Cs2Rb2KF5 (space group No. 84)
functional: DFT-PBEsol
formation energy: -2.65 eV per atom

AuSnF8 (space group No. 12)
functional: DFT-r2SCAN
formation energy: -1.76 eV per atom

MoO3 (molybdenum(VI) oxide) (space group No. 2)
functional: r2SCAN+rVV10
formation energy: -2.06 eV per atom
measured: MoO3 (orthorhombic, Pnma): formation enthalpy = -745 kJ/mol, or -1.93 eV/atom (298 K)

MgHfN2 (space group No. 141)
functional: r2SCAN+rVV10
formation energy: -1.74 eV per atom

KBiF6 (space group R-3), no spin
functional: DFT-r2SCAN
formation energy: -2.37 eV per atom

LiMnWCl6 (space group No. 149)
functional: r2SCAN+U
formation energy: -1.44 eV per atom

FeCo2 (space group No. 62)
functional: DFT-PBE
formation energy: 0.01 eV per atom

UHf2ZrN4 (space group No. 164)
functional: DFT-r2SCAN
formation energy: -1.81 eV per atom

Cs3LuAl2O6 (space group No. 43)
functional: DFT-HSE06
formation energy: -2.59 eV per atom

CaCoC2H (space group No. 38)
functional: DFT-r2SCAN
formation energy: -0.16 eV per atom

Cs2Li2TiTe4 (space group No. 132)
functional: DFT-PBE
formation energy: -1.02 eV per atom

TlPrTe2 (space group R-3m)
functional: DFT-PBE
formation energy: -1.08 eV per atom

CaTcO4 (space group I41/a)
functional: DFT-r2SCAN
formation energy: -2.26 eV per atom

WO3 (space group P4/nmm)
functional: DFT-r2SCAN
formation energy: -2.28 eV per atom
measured: WO3 (P21/c): formation enthalpy = -842.9 kJ/mol, or -2.184 eV/atom

AgGaSiTe4 (space group No. 82)
functional: DFT-r2SCAN
formation energy: -0.24 eV per atom

inverse Heusler Mn2CoSb
functional: DFT-PBE
formation energy: 0.09 eV per atom

FeRu2Si2 (space group C2/m)
functional: DFT-PBE
formation energy: -0.48 eV per atom

Cs2KLaF6 (space group No. 225)
functional: DFT-PBE
formation energy: -3.29 eV per atom

Tb2BeS4 (space group No. 6)
functional: r2SCAN+rVV10
formation energy: -1.93 eV per atom

CsNbTe3 (space group No. 20), spin-restricted
functional: r2SCAN+rVV10
formation energy: -0.80 eV per atom

LiMn6Ga2Ge4 (space group No. 191)
functional: DFT-PBE
formation energy: -0.13 eV per atom

Zr5Pt3C (space group No. 193)
functional: DFT-r2SCAN
formation energy: -1.01 eV per atom

LaOs2B2C (space group No. 139)
functional: DFT-PBE
formation energy: -0.20 eV per atom

BaLa2H7 (space group I4/mmm)
functional: DFT-r2SCAN
formation energy: -0.67 eV per atom

Cs2LiNiF6 (space group No. 12)
functional: r2SCAN+U
formation energy: -2.68 eV per atom

Ta2NiH (space group No. 140)
functional: DFT-r2SCAN
formation energy: -0.26 eV per atom

KNaEuNbO5 (space group No. 129)
functional: DFT-r2SCAN
formation energy: -2.76 eV per atom

RbLuV2O7 (space group No. 146)
functional: DFT-r2SCAN
formation energy: -2.90 eV per atom

Bi2CdS4 (space group No. 227)
functional: r2SCAN+rVV10
formation energy: -0.51 eV per atom

ErScIr4Si4 (space group No. 99)
functional: DFT-PBE
formation energy: -0.99 eV per atom

ZrNb2O6 (space group P42/mnm)
functional: DFT-PBE
formation energy: -2.76 eV per atom

BaYbMg4P4 (space group No. 164)
functional: DFT-r2SCAN
formation energy: -1.13 eV per atom